According to GGA-PBEsol, LiAgCuS2 [C2/m] has a DOS near EF (about ±0.2 eV) of 0.251 states/eV per atom. According to MACE-MPA-0 (machine-learned potential), Hf5CrN6 [P4/mmm] has a formation energy from the elements of -1.58 eV per atom. According to rev-vdW-DF2, InGaSe2 [P3m1] (+3% uniaxial strain along [11-20], other dimensions held) has an energy relative to the unstrained structure of 4.954 meV/atom and a uniaxial normal stress (compression negative) of 1.959 GPa. At the PET-OMAD-S (machine-learned potential) level, AlB2-type VB2 [P6/mmm] shows a formation energy from the elements of -0.80 eV per atom. Experiment gives it a formation enthalpy of -203.8 kJ/mol (298.15 K). At the GGA-PBE level, H2YGaO4 [Pm] (-1% biaxial strain in the (001) plane) shows an energy relative to the unstrained structure of 1.386 meV/atom and an avg. in-plane stress (+ = tension) of -1.975 GPa. At the PW91 level, a sheet of ordered In0.5Ga0.5S shows a calculated smallest direct gap of 1.980 eV. According to rev-vdW-DF2, Sn5O6 [P2_1/c] (uniaxial strain ∥ [001]: +2.4%) has a calculated bandgap energy of 1.71 eV. According to PBE+U, CrFe3O6 [R3] has a formation energy from the elements of -1.87 eV per atom. According to LDA, AuCuNiSn [Pmn2_1] has a DOS near EF (about ±0.2 eV) of 0.406 states/eV per atom. According to PBE+U, MnFeCO4 [Pnma] has an a-axis lattice constant of 9.639 angstrom, a b of 3.541 angstrom and a lattice parameter c of 9.443 angstrom. According to GGA-PBEsol, SrY2Ta2O9 [I4/mmm] (4 GPa) has a V/N of 12.9 Å³ per atom. According to PBE+U, Sc2Mn2Fe2O9 [P2_1/c] has a largest atomic spin magnetic moment of 4.240 Bohr magnetons. At the WC level, ReO3-type WO3 shows a Hill shear modulus of 131.3 GPa, a Young's modulus E in the Hill approximation of 334.1 GPa, a C11 of 642.1 GPa, a C12 of 46.05 GPa and a C44 of 70.23 GPa. According to GGA-PBEsol, Fe4Co3Mn [Cmmm] (remark: doubtful: it includes the strain energy of another functional's geometry) has a formation energy from the elements of 0.04 eV per atom. According to GGA-PBE, ordered In0.75Al0.25P [Amm2] (uniaxial strain ∥ [010]: -2%) has an effective mass of electrons of 0.09 m_e. At the r²SCAN level, Zr2WMoN4 [Cm] shows a minimum first-shell coordination distance d_min of Zr of 2.240 angstrom and a maximum distance from Zr to its first-shell neighbors of 2.324 angstrom. At the GGA-PBE level, CsCdF2I [Pmmm] shows a calculated density of 4.911 g cm⁻³, a mean distance to the closest neighbouring atom of 2.662 angstrom, an a-axis lattice constant of 4.093 angstrom, a b of 4.433 angstrom, a lattice parameter c of 15.29 angstrom and a Cd-site bond length averaged over the 4 nearest neighbours of 2.291 angstrom. At the r²SCAN level, Cs3MnF7 [P4/mbm] shows a largest atomic spin magnetic moment of 2.820 Bohr magnetons. At the SevenNet-l3i5 (machine-learned potential) level, In2GaAl3Sb3As3 [Cm] (remark: without LO-TO splitting) shows a top zone-centre optical mode of 284 cm^-1. According to PET-MAD-S 1.6 (machine-learned potential), SbAl2PAs2 [Imm2] has a V/N of 25.4 Å³ per atom. According to PBE+U, Sr6Mn3SnO14 [Amm2] has a formation energy from the elements of -2.62 eV per atom. According to WC, InB5N2Sb4 [P3m1] has a calculated bandgap energy of 0.00 eV. At the HSE06@PBE level, GaS [P6_3mc] shows a calculated bandgap energy of 2.24 eV. Measurements on GaS (beta polytype, hexagonal, P63/mmc) find a band gap of 2.59 eV (77 K). According to GGA-PBEsol, Li2MgPb [Fm-3m] (on the lattice of Li2CdPb) has a calculated bandgap energy of 0.00 eV.